Q: What does GFN1-xTB (tight binding) give for Nb1 Pt1 Se4 (space group P2/m, #10)?
A: The K_0 is 66 GPa.

Q: What does SevenNet-l3i5 (machine-learned potential) give for C4 Si1 Zr3 (space group P-43m, #215)?
A: The K_0 is 139 GPa.

Task: estimate the rVV10 result for w-BN (space group P63mc).
Answer: K_0 362 GPa
As measured, BN (P63mc) has a bulk modulus of 375 GPa (wurtzite).

Q: What does WC give for Si-XII?
A: The K_0 is 87 GPa.
As measured, Si (R-3) has a bulk modulus of 108 GPa (Si-XII (r8), pressure derivative fixed at 5, compression).

Task: estimate the DFT (PBEsol) result for N2 O1 Ti2 (space group Cmc21, #36).
Answer: K_0 104 GPa

Q: What does MACE-MPA-0 (machine-learned potential) give for Ba1 Ca1 Hf2 O6 (space group P4mm, #99)?
A: The K_0 is 142 GPa.

Q: What does DFT (PBEsol) give for Mg1 Se2 Zn1 (space group P3m1, #156)?
A: The K_0 is 55 GPa.

Task: estimate the PET-OMat-S (machine-learned potential) result for Al2 Cu1 Ir1 (space group P4/mmm, #123).
Answer: K_0 159 GPa

Q: What does PET-OMat-S (machine-learned potential) give for N1 Tb1 (space group Fm-3m, #225)?
A: The K_0 is 159 GPa.
Measurements on it find a bulk modulus of 176 GPa (high-pressure X-ray powder diffraction to 43 GPa).

Task: estimate the MACE-MPA-0 (machine-learned potential) result for Bi1 In3 O6 (space group R3, #146).
Answer: K_0 132 GPa

Task: estimate the PBE+D3 result for Mg1 O1.
Answer: K_0 160 GPa
Experimentally, it has a bulk modulus of 159.9 GPa.

Q: What does PET-OMat-S (machine-learned potential) give for IrPdNi2Si4 (space group Pm)?
A: The K_0 is 168 GPa.

Task: estimate the PET-OMat-S (machine-learned potential) result for K6 Mn1 O4 (space group P63mc, #186).
Answer: K_0 30 GPa

Q: What does PET-OMAD-S (machine-learned potential) give for Mg6 S3 Se1 Te2 (space group P3m1, #156)?
A: The K_0 is 45 GPa.

Task: estimate the PET-OMAD-S (machine-learned potential) result for rock-salt MgS.
Answer: K_0 71 GPa
In experiments on it, the bulk modulus is 78.9 GPa (powder, high-pressure equation of state).

Q: What does MACE-MPA-0 (machine-learned potential) give for Ge1 Hf1 O6 Sr2 (space group Fm-3m, #225)?
A: The K_0 is 165 GPa.

Task: estimate the PET-MAD-S 1.6 (machine-learned potential) result for Ca4 Cd1 Hg1 Li2 (space group R-3m, #166).
Answer: K_0 26 GPa

Task: estimate the MACE-MPA-0 (machine-learned potential) result for Al1 In1 O3 (space group R3c, #161).
Answer: K_0 167 GPa

Q: What does MACE-MPA-0 (machine-learned potential) give for Cu2 Ni1 Pt1 (space group R-3m, #166)?
A: The K_0 is 169 GPa.

Task: estimate the PET-OMat-S (machine-learned potential) result for Co1 Ge3 Pd2 Ti3 (space group Amm2, #38).
Answer: K_0 150 GPa

Q: What does SevenNet-0 (machine-learned potential) give for Nb1 O6 Ru1 Ta1 (space group C2/m, #12)?
A: The K_0 is 220 GPa.

Task: estimate the DFT (PBE) result for Cs2IBr (space group P4/mmm).
Answer: K_0 11 GPa

Q: What does PET-OMat-S+D3(BJ) (machine-learned potential) give for B1 P1 (space group R-3m, #166)?
A: The K_0 is 162 GPa.
In experiments on B1 P1 (F-43m), the bulk modulus is 172 GPa.

Task: estimate the PET-OMat-S (machine-learned potential) result for GdFe2Ge2 (space group I4/mmm).
Answer: K_0 105 GPa

Task: estimate the DFT (PBEsol) result for L11 PtAg (space group R-3m, #166).
Answer: K_0 200 GPa

Q: What does MACE-MPA-0 (machine-learned potential) give for Ge2 Si1 Sn3 (space group P3m1, #156)?
A: The K_0 is 59 GPa.

Q: What does MACE-MPA-0 (machine-learned potential) give for P1 Sc1 (space group P63mc, #186) (cell parameters taken from InP)?
A: The K_0 is 61 GPa.

Q: What does r2SCAN+D3(BJ) give for Ga1 Sb1 (space group P63mc, #186) (cell parameters taken from InSb)?
A: The K_0 is 18 GPa.
Measurements on unstrained Ga1 Sb1 (zincblende, F-43m) find a bulk modulus of 56.3 GPa.

Q: What does r2SCAN meta-GGA give for Co3 Ni1 (space group Pm-3m, #221)?
A: The K_0 is 214 GPa.

Task: estimate the GFN1-xTB (tight binding) result for Ga5P2As2Sb (space group I-4m2).
Answer: K_0 61 GPa

Q: What does MACE-MPA-0 (machine-learned potential) give for Hf1 O6 Sn1 Zn2 (space group R3, #146)?
A: The K_0 is 131 GPa.

Q: What does Stillinger-Weber (force field) give for Cd4 Hg2 S1 Te5 (space group P3m1, #156)?
A: The K_0 is 46 GPa.